First-principles data

SevenNet-0 (machine-learned potential) run on TiSiC2 (P63mc) finished: formation energy from the elements = -0.27 eV/atom
PBE0 run on Sn3Ge3N8 (P-6) finished: calculated band-gap energy = 2.81 eV
DFT (PBE) run on InBAsBi(11-20) slab (R3m), 4.1 Å thick layer finished: E_vac − E_CBM = 3.96 eV
SevenNet-l3i5 (machine-learned potential) run on GaInSc2O6 (Cm), neutral Ga-on-Sc antisite defect (site 2 of 2), 30-atom host supercell, chemical potentials taken from the elemental phases finished: defect formation energy = 4.08 eV
DFT (PBEsol) run on rutile-type ZrO2 (P42/mnm), Bi substituting for Zr, 1 in 8 (remark: doubtful) finished: total spin magnetic moment of the cell = 0.499 μ_B, maximum local spin moment = 0.060 μ_B
PET-OMat-S (machine-learned potential) run on Co3FeB2 (Fmm2) finished: compression modulus = 251 GPa
DFT (PBEsol) run on NiCo2Fe (P4/mmm) finished: volume = 10.6 Å³/atom
DFT (PBEsol) run on hafnium silicate (HfSiO4) (F-43m), (110) facet, 11.7 Å thick layer finished: ionization potential = 5.53 eV
DFT (PBEsol) run on MnCa3O4 (C2/m) finished: volume = 12.8 Å³/atom
DFT (PBE) run on TaTiC (R3m) finished: DOS within ~0.2 eV of E_F = 0.671 states/eV per atom, ⟨v_F⟩ = 3.605 10⁵ m/s
r2SCAN meta-GGA run on MgSrSe2 (P4/mmm) (remark: doubtful) finished: electron band mass = 0.16 m0
HSE06@PBE run on Ga3PAs2(010) slab (Imm2), 6.0 Å thick layer finished: ionization potential = 5.57 eV
DFT (PBE) run on LaSrI4(001) slab (C2/c), 12.4 Å thick layer finished: calculated band-gap energy = 0.22 eV
DFT (PBE) run on ThCr2Si2-type Ba122(101) slab, 7.6 Å thick layer (remark: doubtful) finished: DOS within ~0.2 eV of E_F = 1.035 states/eV per atom
DFT (PBEsol) run on Si2GeN4 (P21/m), neutral Ge vacancy, 28-atom cell, from the pure elements (remark: doubtful: it includes the strain energy of another functional's geometry) finished: defect formation energy = 9.12 eV
DFT (PBE) run on molybdenum diphosphide (MoP2) (C2/m), (100) facet, 7.4 Å thick layer finished: mean nearest-neighbour (NN) spacing = 2.420 Å, film thickness t from the outermost nuclear positions = 5.630 Å, minimum atomic pair distance r_min = 2.283 Å
revPBE run on TiHfN2Cl2 (P21/m), 2D sheet, 1-layer finished: calculated minimum direct band gap = 1.063 eV
DFT (PBEsol) run on AlTa (P4/mmm), neutral interstitial N atom, 32-atom supercell finished: largest displacement of a host atom = 0.182 Å
PBE+D3(BJ) run on 2H-tantalum disulfide (P63/mmc), 2D sheet, 3L finished: workfunction = 5.94 eV; vs measured: TaS2 (P63/mmc): work function = 5.6 eV
DFT (PBE) run on Ni2Cu (I4/mmm), (100) surface, 3.7 Å film finished: workfunction = 4.06 eV
HSE06 hybrid DFT run on C, P substituting for C in a sheet, 1 in 32 finished: ionization potential = 4.77 eV
LDA+U run on cobalt carbonate (CoCO3) (R-3c) (remark: not the ground state) finished: maximum local spin moment = 2.656 μ_B
DFT-LDA run on InGaSe2 (P-3m1), sheet, 2 layers finished: E_vac − E_CBM = 4.60 eV
DFT (PBE) run on B4Sb3As (P-43m) finished: volume = 17.3 Å³/atom